Ni4AuCuSn2 [R-3m], neutral Ni vacancy (next to 1 Au, 3 Cu, 6 Ni and 4 Sn), 32-atom cell | DFT-r2SCAN | electronic density of states near the Fermi level (within about 0.4 eV): 0.495 states/eV per atom
GaNbS₂Se₂ [Pm], isolated sheet, number of layers: 1 | PBE+D3(BJ) | formation energy per atom: -0.58 eV per atom
Si (silicon) [P4₃2₁2] | SCAN | cell volume per atom: 18.1 Å³ per atom; vs measured: Si (Fd-3m): volume = 20.02 Å³/atom (diffraction)
Hf₃O₁₆Si₂Zr₃ [F222] | DFT-r2SCAN | ρ_calc: 7.424 g/cm^3 | average nearest-neighbor distance: 1.893 Å | lattice constant a: 9.991 Å | b: 10.01 Å | c-axis lattice parameter: 10.03 Å | mean interatomic distance between zirconium and its 4 nearest neighbouring atoms: 2.071 Å